- tetragonal Hf2LaKO6 (P4/mmm), at 1.5 GPa: PBEsol (remark: without LO-TO splitting) highest Γ-point phonon frequency 795 1/cm
- orthorhombic CdPbSe2 (Pmn21): PET-MAD-S 1.6 (machine-learned potential) (remark: without LO-TO splitting) highest Γ-point phonon frequency 181 1/cm
- L10 CuNi (P4/mmm): PBEsol (remark: without LO-TO splitting) highest Γ-point phonon frequency 289 1/cm
- tetragonal CaEu (P4/mmm): PBEsol (remark: not the ground state; without LO-TO splitting) highest Γ-point phonon frequency 138 1/cm
- trigonal Al2GaAs2Sb (P3m1): PET-OMat-S (machine-learned potential) (remark: without LO-TO splitting) highest Γ-point phonon frequency 352 1/cm
- monoclinic Sn3Si5Ge8 (Cm), Cm order with 50% unlike pairs: GFN1-xTB (tight binding) (remark: without LO-TO splitting) highest Γ-point phonon frequency 358 1/cm
- SnPbSe2 (P4/nmm): PBEsol (remark: without LO-TO splitting) highest Γ-point phonon frequency 131 1/cm
- AgLuO2 (R-3m): PET-MAD-S 1.6+D3(BJ) (machine-learned potential) (remark: without LO-TO splitting) highest Γ-point phonon frequency 498 1/cm
- trigonal Zn5Cd3S8 (P3m1): PBEsol (remark: without LO-TO splitting) highest Γ-point phonon frequency 340 1/cm
- tetragonal Cd4CBr4 (I4/mmm): SevenNet-l3i5 (machine-learned potential) (remark: without LO-TO splitting) highest Γ-point phonon frequency 382 1/cm
- trigonal GaInP2 (P3m1), +4.5% shear strain between [11-20] and [1-100]: PBEsol (remark: without LO-TO splitting) highest Γ-point phonon frequency 352 1/cm; vs lab value: unstrained GaInP2 (alloy, F-43m): highest zone-centre phonon = 372 cm⁻¹ (infrared transmission)
- orthorhombic Sn8AgAu (C222): PET-OMat-S (machine-learned potential) (remark: without LO-TO splitting) highest Γ-point phonon frequency 132 1/cm